Simulation summary

At the PBEsol level, tetragonal Ca1 La1 (P4/mmm) shows a lowest Γ-point phonon frequency excluding acoustic modes (imaginary reported as negative) of 104.4 cm⁻¹. At the WC level, tetragonal In1 N4 Sc2 Y1 (P4/mmm) (remark: doubtful: it includes the strain energy of another functional's geometry) shows a heat of formation of -1.39 eV per atom. At the PBE0 level, rhombohedral IGZO (R3m) (-3% axial strain in the [0001] direction) shows a calculated band gap of 3.96 eV. Measurements on unstrained InGaZnO4 (R-3m) find a band gap of 3.27 eV (powder, optical gap). According to EAM (force field), trigonal Ag1 Au1 Cu2 (P3m1) ((10-10) in-plane biaxial strain of +1.2%) has a ΔE vs. the undeformed cell of 1.851 meV atom⁻¹ and a mean in-plane normal stress in the tension-positive convention of 1.666 GPa. At the PET-MAD-S 1.6 (machine-learned potential) level, RbWN2F (P4/mmm) shows a lowest Γ-point phonon frequency excluding acoustic modes (imaginary reported as negative) of -547.8 cm⁻¹. At the r2SCAN level, skutterudite EuRu$_4$P$_{12}$ shows a maximum atom-resolved spin moment of 6.652 μB. At the PW91 level, orthorhombic Cd1 O4 Sn1 Zn1 (Pmc2$_1$) (at 8 GPa) shows an effective mass of electrons of 0.15 m0. At the LAK level, a sheet of TiSn2Se6 (-3% uniaxial strain along a shortest lattice vector) shows a work function φ of 5.66 eV. According to MACE-MPA-0 (machine-learned potential), tetragonal ordered Hf$_{0.25}$Ti$_{0.75}$O$_2$ (P-4m2) (strained +4.5% in shear between [110] and [001]) (remark: doubtful: the cells may differ in a second way, such as a distortion that only some of them made, so their differences needn't come from the stated change) has a ΔE vs. the undeformed cell of 3.263 meV atom⁻¹. At the PET-OMat-S (machine-learned potential) level, monoclinic Ge4 Ni3 Pd1 (Pm) ((010) in-plane biaxial strain of -2.4%) shows a V/N of 14.3 Å3/atom. At the AM05 level, triclinic Cu1 F12 Fe1 Rh2 (P-1) shows a maximum atom-resolved spin moment of 4.002 μB. At the LDA level, orthorhombic ordered AlP$_{0.75}$As$_{0.25}$ (Amm2) shows a direction-averaged hole mass m$_h$ (harmonic mean) of 0.317 m0. At the MACE-MPA-0 (machine-learned potential) level, tetragonal Br1 Cs1 I2 Sn1 (P4/mmm) (ordered P4/mmm structure) shows a V/N of 46.7 Å3/atom. According to PBEsol, rhombohedral ordered PbS$_{0.6}$Te$_{0.4}$ (R-3m) ((0001) in-plane biaxial strain of +0.8%) has a unit cell dimension a of 4.359 Å, a lattice constant c of 52.43 Å, a ρ$_{calc}$ of 8.011 g/cc, a ⟨d$_{NN}$⟩ of 3.022 Å, a shortest Te–X distance (X in the first shell) of 3.195 Å and a maximum distance from Te to its first-shell neighbors of 3.198 Å. At the TPSS level, orthorhombic Cs1 Cu1 O2 (Cmcm) (+1.5% (001) biaxial strain, out-of-plane dimension fixed) shows a calculated band gap of 1.09 eV. At the GLLB-SC level, cubic barium titanate (Pm-3m) shows a calculated band gap of 3.86 eV. As measured, it has a band gap of 3.41 eV (thermal gap from high-temperature equilibrium conductivity (above 600 C), conductivity minimum vs PO2). At the LDA level, tetragonal BST50 (P4/mmm) shows a calculated direct band gap of 2.020 eV. In experiments on BaSrTi2O6 (alloy, Pm-3m), the smallest direct gap is 3.96 eV (film, optical transmittance). According to MACE-MPA-0 (machine-learned potential), ScInN2 (P4/mmm) has a G$_{VRH}$ of 115.4 GPa, a Hill-averaged Young's modulus of 285.4 GPa, a C$_{11}$ of 362.9 GPa, a C$_{12}$ of 75.88 GPa, a C$_{13}$ of 110.8 GPa and a C$_{33}$ of 307.0 GPa. At the SevenNet-0 (machine-learned potential) level, Ge9Si (R3m) shows a V/N of 23.3 Å3/atom. At the PET-MAD-S 1.6 (machine-learned potential) level, trigonal K2 Pt1 Si2 (P-3m1) shows a C$_{11}$ of -2.33 GPa, a C$_{12}$ of 37.17 GPa, a C$_{13}$ of 2.08 GPa, a C$_{33}$ of 235.9 GPa and a C$_{44}$ of -4.71 GPa. At the rSCAN level, spinel zirconium(IV) nitride shows a V/N of 13.6 Å3/atom. Experimentally, Zr3N4 (I-43d) has a volume of 10.94 Å³/atom (diffraction). According to r2SCAN, trigonal Al1 Cu1 Ti1 (P3m1) has a C$_{44}$ of 47.25 GPa, a Poisson's ratio (Voigt–Reuss–Hill average) of 0.302, a polycrystalline longitudinal sound velocity of 5.946 km/s, a v$_t$ (polycrystal) of 3.165 km/s and a Debye temperature Θ$_D$ from the average sound velocity of 430.3 K. At the PBE level, trigonal Al1 As2 Ga2 P1 (P3m1) (+2.4% axial strain in the [0001] direction) shows a mean transverse strain ε$_{trans}$ of -0.402 %. According to PBEsol, orthorhombic Ba1 Hf1 O6 Sr1 Zr1 (Pmmm) (at 7.5 GPa) has a maximum distance from Sr to its first-shell neighbors of 2.892 Å and a relative volume change of -3.975 %. At the HSE06 level, an atomically thin sheet of chromium(III) chloride (in-plane ε$_{xx}$ = ε$_{yy}$ = -1.5%) shows a maximum atom-resolved spin moment of 2.737 μB. At the PET-OMat-S (machine-learned potential) level, trigonal Be1 Se2 Zn1 (P3m1) shows a V/N of 20.4 Å3/atom. According to EAM (force field), tetragonal Co1 Cu1 Ni1 Pt1 (P4mm) has a C$_{44}$ of 93.24 GPa, a Poisson's ratio (Voigt–Reuss–Hill average) of 0.348, a polycrystalline longitudinal sound velocity of 4.307 km/s, a v$_t$ (polycrystal) of 2.082 km/s and a Debye temperature Θ$_D$ from the average sound velocity of 304.6 K. At the PBE+U level, tetragonal Mn2 O10 Sb1 Sr5 (I4/mmm) shows a heat of formation of -2.59 eV per atom. At the PBE level, an atomically thin sheet of Mo1 S1 Se1 shows a heat of formation of -0.78 eV per atom. According to rVV10, hexagonal Mo1 Se2 Te2 W1 (P-6m2) has a unit cell dimension a of 3.468 Å, a lattice constant c of 13.74 Å, a ρ$_{calc}$ of 8.040 g/cc, a ⟨d$_{NN}$⟩ of 2.671 Å, a shortest W–X distance (X in the first shell) of 2.599 Å and a maximum distance from W to its first-shell neighbors of 2.599 Å. At the PBE+D3(BJ) level, β-silicon nitride shows a calculated band gap of 4.13 eV. Experiment gives Si3N4 (amorphous) a band gap of 5.0 eV (stoichiometric). At the MACE-MPA-0 (machine-learned potential) level, hexagonal Gd1 Hg1 Tl1 (P6$_3$/mmc) (remark: without LO-TO splitting) shows a top zone-centre optical mode of 115 cm⁻¹.